First-principles data

## ordered Sn0.75Si0.25 [P-4m2]
PET-MAD-S 1.6 (machine-learned potential) results
volume: 31.2 Å3/atom

## ordered GaSb0.5As0.5 [Pmm2], 3/3 SL
PET-MAD-S 1.6 (machine-learned potential) results
volume: 25.8 Å3/atom

## NiAuMg2 [P4/mmm]
MACE-MPA-0 (machine-learned potential) results
volume: 16.2 Å3/atom

## Pd2BiSn [P-6m2]
DFT-PBE results
volume: 22.0 Å3/atom

## ordered Ge0.5Si0.5O2 [P21]
RPBE results
volume: 15.1 Å3/atom

## ordered NiSe0.5S0.5 [R3m], 2/2 SL
DFT-PBEsol results
volume: 14.2 Å3/atom

## RuIrCo [P3m1]
DFT (LDA) results
volume: 12.5 Å3/atom

## ordered Cd0.5Hg0.5O [P3m1]
PBE+D3 results
volume: 17.7 Å3/atom
measured: Cd0.5Hg0.5O (C2/m): volume = 15.04 Å³/atom (diffraction)

## CoNiCu2Al4 [P4/mmm], 2 + 2 superlattice
PET-OMat-S (machine-learned potential) results
volume: 12.5 Å3/atom

## zinc-blende GaP
PET-OMAD-S (machine-learned potential) results
volume: 20.1 Å3/atom
measured: volume = 20.24 Å³/atom (diffraction)

## VNbO4 [I-4m2]
DFT-PBEsol results
volume: 12.0 Å3/atom

## 4H-Au [P63/mmc]
EAM (force field) results
volume: 17.0 Å3/atom
measured: Au (Fm-3m): volume = 16.88 Å³/atom (293 K, diffraction)

## Li4Hf2TaV [Pmm2], 2 + 2 superlattice
DFT-PBEsol results
volume: 17.7 Å3/atom

## GeC [P-6m2]
DFT (LDA) results
volume: 14.9 Å3/atom

## HfSi2C3 [P63mc]
DFT-PBEsol results
volume: 12.0 Å3/atom

## HfZrS4 [P-3m1], 4 + 4 superlattice
PET-OMat-S+D3(BJ) (machine-learned potential) results
volume: 21.7 Å3/atom

## ZrMoN2 [P-6m2]
PET-MAD-S 1.6 (machine-learned potential) results
volume: 12.8 Å3/atom

## Cd4Zn2Se3S3 [Pm], 1 + 1 superlattice
DFT-PBEsol results
volume: 24.5 Å3/atom

## NbMoSe2S2 [P3m1], 2/2 SL
GFN1-xTB (tight binding) results
volume: 17.9 Å3/atom

## AgPb [P4/nmm], 2/2 SL
DFT-PBEsol results
volume: 23.2 Å3/atom

## SbNbC2 [P63mc]
PBE+D3(BJ) results
volume: 17.5 Å3/atom

## WMoSe2S2 [P-6m2], 2/2 SL
PBE+D3(BJ) results
volume: 18.5 Å3/atom

## InGaAl4P2As4 [Pmm2], 1/1 SL
GFN1-xTB (tight binding) results
volume: 22.4 Å3/atom

## CdZn3S2Te2 [P3m1]
Stillinger-Weber (force field) results
volume: 25.2 Å3/atom